We ran DFT-HSE06 on Sm2Ti2O7 (space group Fd-3m, cubic) (remark: 4f moments left out) and found that its net magnetic moment is 0.00 μB per atom.
We ran r²SCAN+rVV10 on BaCrP (space group P4/nmm, tetragonal) and found that its formation energy is -0.81 eV per atom.
When La4Os2Si2SbO2Br (space group P4/nmm) is calculated with r²SCAN+rVV10, the mean surface energy of the equilibrium shape is 0.62 J/m², the share of the equilibrium shape on its main form of face is 71 %, the flatness of the equilibrium shape is 4.65, the elongation of the equilibrium shape is 1, the sphericity of the equilibrium shape is 0.64 and the formation energy of a 5 nm particle is -1.747 eV per atom.
When a (0001) slab of TaSe2 (space group P-62c, hexagonal) is calculated with r²SCAN+D4, the work function is 5.46 eV. Measurements on TaSe2 (P63/mmc) find a work function of 5.5 eV (film, 4 layers, in-situ ultraviolet photoemission).
When a (0 2 1) slab of PbSnP4N8 (space group Pc, monoclinic) is calculated with r²SCAN+rVV10 (remark: perhaps lowered by a distortion), the surface energy is 1.40 J/m².
We ran DFT-r2SCAN on K2MoO3S (space group C2/m, monoclinic) and found that its density is 2.95 g/cm³, its energy above competing phases is -1 meV/atom and its cohesive energy is 4.68 eV/atom.
We ran DFT-r2SCAN on HfTi2N3 (space group C2/m) and found that its shear modulus is 179 GPa and its Young's modulus is 443 GPa.
When Cu3PSe2S2 (space group Pmn2_1, orthorhombic) is calculated with DFT-r2SCAN, the formation energy is -0.29 eV per atom.
We ran DFT-HSE06 on Bi3Ga5O12 (space group R3c, rhombohedral) and found that its theoretical least direct gap is 4.19 eV.
We ran DFT-r2SCAN on PtGaGe (space group F-43m, cubic) and found that its density is 10.55 g/cm³, its energy above competing phases is -1 meV/atom, its cohesive energy is 4.62 eV/atom and its states at Fermi level is 0.31 per eV per atom.
We ran DFT-r2SCAN on TlSbF6 (space group R-3, rhombohedral) and found that its hole self-trapping energy is 1.25 eV, its depth of the self-trapped hole's level is 2.96 eV and its hole hopping barrier is 0.41 eV.
When YGeTe (space group P-3m1, trigonal) (no spin) is calculated with r²SCAN+rVV10, the volume is 28.7 Å³ per atom.
We ran DFT-r2SCAN on K2NaSbO4 (space group P2/c, monoclinic) and found that its formation energy is -1.75 eV per atom.
We ran r²SCAN+U on MnSn(BO3)2 (space group R-3) and found that its free energy of adsorbed OH is 1.47 eV.
When MgRu16Zn2Si (space group C2/m, monoclinic) is calculated with DFT-r2SCAN, the volume is 13.9 Å³ per atom.
We ran DFT-r2SCAN on RbZr10O4N8 (space group P2/m, monoclinic) and found that its bulk modulus is 137 GPa.